CsRbSeO4 (C2/m) by r2SCAN -> mean atomic volume 20.6 Å3/atom
Ga2C3N6 (R-3c) by r2SCAN -> mean atomic volume 11.4 Å3/atom
AcGeS (P4/nmm) by r2SCAN+rVV10 -> mean atomic volume 26.4 Å3/atom
SnHfS3 (Pnma) by r2SCAN -> mean atomic volume 24.7 Å3/atom [lab value: volume 23.42 Å³/atom (diffraction)]
MoNbTl4S4 (Pm) by rev-vdW-DF2 -> mean atomic volume 23.0 Å3/atom
Cu2KS4 (P-4m2) by r2SCAN -> mean atomic volume 25.1 Å3/atom
AlAgGe (Ima2) by r2SCAN -> mean atomic volume 17.9 Å3/atom
W3Li2Na4O12 (C2/c) by r2SCAN -> mean atomic volume 11.9 Å3/atom
NbPdRbS3 (Cmcm) by r2SCAN -> mean atomic volume 21.9 Å3/atom
Bi2CoHf6 (P-62m) by r2SCAN -> mean atomic volume 21.2 Å3/atom
ReLi2Na3O6 (C2/m) by r2SCAN -> mean atomic volume 10.4 Å3/atom
NbS2F2 (P-1) by r2SCAN+D4 -> mean atomic volume 16.8 Å3/atom
Mo3O12B2 (Cm) by r2SCAN -> mean atomic volume 14.0 Å3/atom
CdVO6P (P1) by r2SCAN -> mean atomic volume 11.8 Å3/atom
LiCs6O2 (Cmmm) by r2SCAN -> mean atomic volume 53.9 Å3/atom
zinc-blende MgS by r2SCAN -> mean atomic volume 22.7 Å3/atom [lab value: MgS (Fm-3m): volume 17.61 Å³/atom (diffraction)]